Relaxed structures from a DFT study of Mo on Zn's site in ZnSe (F-43m)

They can include metastable forms and reference structures, such as a clean host or a free molecule. Learned potentials proposed many of the starting structures, and made any amorphous part.

A periodic cell (MoSe27Zn26, charge +1, net moment 3 μB), relaxed in HSE06:
54
Lattice="-8.4998 0 8.4998 0 8.4998 8.4998 -8.4998 8.4998 0" pbc="T T T"
Zn -5.654 5.669 0.023
Zn -2.828 5.612 2.81
Zn -2.859 0.056 2.858
Zn -8.464 5.668 2.854
Zn -5.553 8.407 2.949
Zn -8.5 11.361 2.889
Se -4.26 4.226 4.237
Se -7.077 7.062 4.287
Se -9.908 9.916 4.267
Zn -5.645 0.055 5.632
Zn -0.038 5.669 5.639
Zn -2.909 8.409 5.583
Zn -2.84 2.844 5.663
Zn -5.678 5.613 5.678
Zn -11.325 5.682 5.674
Zn -8.499 8.5 5.686
Zn -5.675 11.336 5.682
Se -7.093 4.201 7.1
Se -9.911 7.073 7.091
Se -4.28 7.058 7.077
Se -12.742 9.915 7.091
Se -7.09 9.919 7.083
Se -9.919 12.759 7.077
Mo -8.474 0.138 8.521
Zn -8.501 5.657 8.496
Zn -2.843 5.675 8.467
Zn -11.323 8.5 8.497
Zn -5.688 8.495 8.487
Zn -8.51 11.338 8.488
Zn -2.87 11.338 8.499
Zn -14.115 11.357 8.508
Se -9.9 4.201 9.901
Se -12.722 7.063 9.917
Se -7.092 7.07 9.904
Se -9.921 9.921 9.904
Se -4.27 9.906 9.9
Se -12.729 12.773 9.933
Se -7.098 12.756 9.901
Se -9.897 15.62 9.909
Se -15.446 9.893 10.064
Zn -5.672 5.691 11.327
Zn -8.513 8.495 11.3
Zn -11.314 11.338 11.325
Zn -5.682 11.339 11.312
Se -9.923 7.057 12.708
Se -7.101 9.905 12.722
Se -9.92 12.764 12.744
Se -12.745 15.593 12.749
Se -12.735 9.95 12.763
Se -15.565 12.769 12.765
Zn -8.49 11.342 14.123
Se -10.018 9.881 15.471
Se -12.755 12.762 15.579
Se -15.596 15.614 15.589

A periodic cell (MoSe27Zn26, charge +1, net moment 3 μB), relaxed in DD-RSH-CAM:
54
Lattice="-8.4998 0 8.4998 0 8.4998 8.4998 -8.4998 8.4998 0" pbc="T T T"
Zn -2.817 2.83 0.027
Zn -2.831 0.043 2.841
Zn -2.897 5.677 2.805
Zn -0.079 2.922 2.917
Zn -8.462 5.647 2.859
Zn -5.627 8.498 2.906
Se -4.268 4.244 4.25
Se -7.086 7.09 4.264
Se -9.93 9.918 4.278
Zn -8.459 2.851 5.648
Zn -0.106 5.581 5.569
Zn -2.833 8.464 5.648
Zn -2.891 2.814 5.679
Zn -11.316 5.674 5.672
Zn -5.668 5.67 5.668
Zn -8.505 8.508 5.684
Zn -5.664 11.324 5.678
Se -7.089 4.259 7.093
Se -9.923 7.088 7.091
Se -4.248 7.083 7.08
Se -12.801 9.893 7.102
Se -7.077 9.911 7.086
Se -9.938 12.71 7.077
Zn -5.643 2.894 8.498
Zn -8.504 5.689 8.504
Zn -2.835 5.659 8.455
Mo -16.827 8.5 8.539
Zn -11.345 8.503 8.499
Zn -5.666 8.501 8.496
Zn -8.507 11.316 8.493
Zn -5.663 14.131 8.483
Se -9.932 4.273 9.916
Se -12.806 7.097 9.892
Se -7.075 7.083 9.914
Se -9.924 9.905 9.909
Se -4.245 9.911 9.91
Se -7.091 12.74 9.901
Se -12.716 12.769 9.924
Se -9.887 15.599 9.885
Se -15.532 10.037 10.067
Zn -5.663 5.682 11.32
Zn -8.507 8.496 11.311
Zn -11.317 11.331 11.326
Zn -5.667 11.336 11.323
Se -9.946 7.071 12.703
Se -7.089 9.907 12.729
Se -12.724 15.58 12.738
Se -12.711 9.932 12.776
Se -9.908 12.742 12.754
Se -15.553 12.753 12.756
Zn -5.659 8.509 14.117
Se -15.639 15.491 15.463
Se -9.861 9.847 15.603
Se -12.719 12.726 15.579
